Simulation summary

compound  space group  system  functional  remark  result  lab value
B7PAs2Sb4  R3m  -  MS1  doubtful: it includes the strain energy of another functional's geometry  formation energy 0.20 eV/atom  -
rhombohedral AlBiO3  R3c  +2% (10-10) biaxial strain, out-of-plane dimension fixed  r2SCAN  doubtful  hole mass (harmonic mean over directions) 9.271 m_e  -
InMn2Rh3  P4/mmm  -  LAK  -  net magnetic moment 1.50 μB/atom  -
MgHg2Be2Se5  I-4m2  -  AM05  -  calculated smallest direct gap 0.804 eV  -
Al2WTi2  C2/m  biaxially strained by +2.4% in the (001) plane  rMS-RPBEl  -  calculated band gap 0.00 eV  -
Ni3Pt2Co2  C2/m  -  r2SCAN  -  net magnetic moment 1.00 μB/atom  -
Ag5NiSn2  R3m  -  r2SCAN  -  formation energy 0.09 eV/atom  -
SnCaRb2Te4  I-42m  -  PBEsol  -  elastic constant C33 43.48 GPa; elastic constant C44 5.91 GPa; Poisson's ratio (Hill average) 0.303; longitudinal speed of sound in a polycrystal 2.376 km/s; transverse speed of sound in a polycrystal 1.264 km/s; elastic Debye temperature 126.7 K  -
CCl3F3Ge  C2/m  -  r2SCAN+D3(BJ)  -  formation energy -1.40 eV/atom  -
Rh3Zn2Sb  P-3m1  -2.4% uniaxial strain along [11-20]  PBEsol  doubtful: a reported test of magnetic order or of stability may not show what is said of it  energy relative to the unstrained cell -1.325 meV/atom  -
Ag6BiPO8  R3  -  r2SCAN  -  density of states within about 0.4 eV of the Fermi level 0.408 states/eV per atom  -
Ti3CrC4  R-3m  -  PBEsol  -  net magnetic moment 0.02 μB/atom  -
SnZn2As3  Cm  ordered, space group Imm2  PBEsol  -  density of states within about 0.4 eV of the Fermi level 0.384 states/eV per atom; energy relative to the Cc order 0.609 meV/atom  -
Bi4CsTe6  C2/m  -  rMS-RPBEl  -  calculated smallest direct gap 0.441 eV  band gap = 0.1 eV (powder, 295 K, infrared diffuse reflectance)
TiSrO3  Amm2  -  AM05  -  calculated band gap 1.85 eV  TiSrO3 (Pm-3m): band gap = 3.2 eV (powder, photoelectrochemical photocurrent spectrum)
Ga4BaO7  Pmn21  -  HSE06  -  calculated smallest direct gap 4.648 eV  -
Ru2CoY2  Immm  -  PBEsol+SOC  -  density of states within about 0.2 eV of the Fermi level 0.814 states/eV per atom; largest spin moment on one atom 1.195 μB; largest orbital moment on one atom, in size 0.064 μB  -
C6N6O3  P21  at 6 GPa  r2SCAN+D4  doubtful  hole mass (harmonic mean over directions) 2.927 m_e  -
Ta3Nb7  C2/m  -0.5% biaxial strain in the (010) plane  PET-MAD-S 1.6 (machine-learned potential)  -  energy relative to the unstrained cell 0.280 meV/atom; mean in-plane stress, positive in tension -0.487 GPa  -
MnPtTe  R3m  -1.5% uniaxial strain along [1-100]  SOGGA  -  net magnetic moment 0.00 μB/atom  -
SnGaO3  P-31m  -  r2SCAN  -  formation energy -1.76 eV/atom  -
SnSe2  P63/mmc  -  r2SCAN+D3(BJ)  -  volume 24.9 Å³/atom  SnSe2 (P-3m1): volume = 25.64 Å³/atom (diffraction)
CuMnY2Si4  Amm2  -  r2SCAN  -  density of states within about 0.2 eV of the Fermi level 0.409 states/eV per atom; spin polarisation near the Fermi level -30.05 %; largest spin moment on one atom 2.368 μB  -
Au2MgCaSi2  P-3m1  -  PET-OMat-S (machine-learned potential)  -  shear modulus (Hill average) 30.76 GPa; Young's modulus (Hill average) 80.73 GPa; elastic constant C11 164.1 GPa; elastic constant C12 69.45 GPa; elastic constant C13 49.77 GPa; elastic constant C33 64.92 GPa  -